Calculated properties

Within DFT-r2SCAN, Zr3Si21N32 (P-6) is found to have a B$_0$ of 213 GPa.
YHfSb (I4/mmm) was studied in DFT-r2SCAN, where its B$_0$ equals 89 GPa.
Within r2SCAN+U+rVV10, Cr9Si2O15(CH3)2(BO3) (P-1) is found to have a B$_0$ of 34 GPa.
Within DFT-r2SCAN, TcIn$_{22}$Sc$_8$NiS$_{48}$ (#146) is found to have a B$_0$ of 84 GPa.
Within DFT-r2SCAN, ReMoB (#69) is found to have a B$_0$ of 354 GPa.
Within r2SCAN+rVV10, digallium tetrachloride (#52) is found to have a B$_0$ of 17 GPa.
RuZr$_6$Te$_2$ (#189) was studied in DFT-r2SCAN, where its B$_0$ equals 122 GPa.
Within r2SCAN+rVV10, HgCd (P63/mmc) is found to have a B$_0$ of 48 GPa.
Within DFT-r2SCAN, Cu$_3$NdBa$_2$O$_6$ (#123) is found to have a B$_0$ of 104 GPa.
Pd$_4$Sr$_3$H$_{11}$ (#42) was studied in DFT-r2SCAN, where its B$_0$ equals 76 GPa.
Within DFT-r2SCAN, Ta2NbBi (P4/nmm) is found to have a B$_0$ of 65 GPa.
Within r2SCAN+rVV10, RbNa2BiTe3 (P213) is found to have a B$_0$ of 17 GPa.
Zr5Ga4Si (Cmcm) was studied in DFT-r2SCAN, where its B$_0$ equals 127 GPa.
Within DFT-r2SCAN, Sn$_6$AgCu$_5$Li$_{11}$Na (#156) is found to have a B$_0$ of 53 GPa.
Mg9ScZr8N18 (C2/m) was studied in DFT-r2SCAN, where its B$_0$ equals 188 GPa.
NaY12Zr2MoO24 (R-3) was studied in DFT-r2SCAN, where its B$_0$ equals 143 GPa.
AlBN$_2$ (#33) was studied in DFT-r2SCAN, where its B$_0$ equals 280 GPa.
Within r2SCAN+rVV10, Hf$_2$CO$_2$ (#164) is found to have a B$_0$ of 250 GPa.
BaAu4In4 (P42/nmc) was studied in DFT-r2SCAN, where its B$_0$ equals 66 GPa.
BaBePO$_4$F (#14) was studied in DFT-r2SCAN, where its B$_0$ equals 77 GPa.
Within DFT-r2SCAN, thallous molybdate (#5) is found to have a B$_0$ of 23 GPa.
β-HfB$_2$O$_5$ was studied in DFT-PBEsol, where its B$_0$ equals 232 GPa. Experimentally, it has a bulk modulus of 223 GPa (single crystal, synchrotron single-crystal X-ray diffraction in a diamond anvil cell).
SnErTe (#129) was studied in DFT-PBEsol, where its B$_0$ equals 65 GPa.
Within DFT-r2SCAN, Zr$_4$PdTe$_8$ (#164) is found to have a B$_0$ of 41 GPa.